DFT results

R-niobia, under biaxial strain of +0.75% in the (100) plane
functional: GGA-PBEsol
volume per atom: 14.0 Å³ per atom
measured: unstrained Nb2O5 (C2/m): volume 14.64 Å³/atom (diffraction)

LaLiCdAs₂ in P3m1, under biaxial strain of -1.5% in the (0001) plane
functional: DFT-LDA
electron effective mass m*: 0.40 m_e

AgHgPS₄ in I4̄, lattice parameters set to NaHgPS₄ values
functional: GGA-PBEsol
electron effective mass m*: 0.19 m_e

LaAg₄Al₃ in R3̄m
functional: PET-OMat-S (machine-learned potential)
Voigt–Reuss–Hill shear modulus: 23.48 GPa
isotropic Young's modulus in the Voigt–Reuss–Hill (VRH) scheme: 63.90 GPa
elastic stiffness constant C11: 133.5 GPa
elastic stiffness constant C12: 67.85 GPa
elastic stiffness constant C13: 47.93 GPa
elastic stiffness constant C33: 104.6 GPa

Ag₃InSn₂ in P6/mmm
functional: GGA-PBEsol
remark: without LO-TO splitting
ω_max(Γ): 172 cm⁻¹

ScNiCr2O6 in R3
functional: MACE-MPA-0 (machine-learned potential)
remark: not the ground state
Voigt–Reuss–Hill shear modulus: 88.94 GPa
isotropic Young's modulus in the Voigt–Reuss–Hill (VRH) scheme: 231.6 GPa
elastic stiffness constant C11: 319.2 GPa
elastic stiffness constant C12: 152.3 GPa
elastic stiffness constant C13: 130.3 GPa
elastic stiffness constant C33: 295.0 GPa

ZrRuAs in P31m, on the lattice of ZrRuP
functional: AM05
density of states within about 0.2 eV of the Fermi energy: 0.609 states/eV per atom

Ti₂AgAl₃ in P6₃/mmc
functional: GAM
volume per atom: 16.1 Å³ per atom

C5H4N2O2 in P21/m
functional: PET-OMAD-S+D3(BJ) (machine-learned potential)
remark: without LO-TO splitting
ω_max(Γ): 3145 cm⁻¹

ordered PbAs₀.₅P₀.₅ in Amm2
functional: BEEF-vdW
remark: doubtful: it includes the strain energy of another functional's geometry
E_f: 0.16 eV/atom

CoAuSn in I4/mmm
functional: MACE-MPA-0 (machine-learned potential)
lowest Γ-point phonon frequency excluding acoustic modes (imaginary reported as negative): 57.01 cm⁻¹

Re3Si in Fm-3m, on the lattice of Ti3Si
functional: r²SCAN
mean nearest-neighbor separation: 2.718 Å
mean Re-site bond distance (CN = 8): 2.718 Å

SbAlCl6 in C2/m, -0.5% biaxial strain in the (010) plane
functional: CHGNet 0.3.0+D3(BJ) (machine-learned potential)
energy difference ΔE with respect to the unstrained lattice: 0.067 meV per atom
average in-plane stress (σ_xx + σ_yy)/2 (tensile > 0): -0.071 GPa

zinc orthosilicate phase II, at a pressure of 5 GPa
functional: PBEsol+D3
calculated E_g: 2.85 eV
measured: Zn2SiO4 (willemite, R-3) at ambient pressure: band gap 5.4 eV

Cr5W2 in I4/mmm
functional: r²SCAN
unit-cell edge length a: 2.933 Å
c: 20.69 Å
mass density: 11.71 g/cm^3
mean nearest-neighbor separation: 2.516 Å

Ba₂BiTaO₆ in R3̄
functional: GGA-PBEsol
energy at which optical absorption first reaches 10 per micrometre: 3.156 eV
R(589 nm): 19.89 %
refractive index at a wavelength of 589 nm: 2.610
k at 589 nm: 0.000
refractive index at a wavelength of 193 nm: 1.805
k at 193 nm: 1.345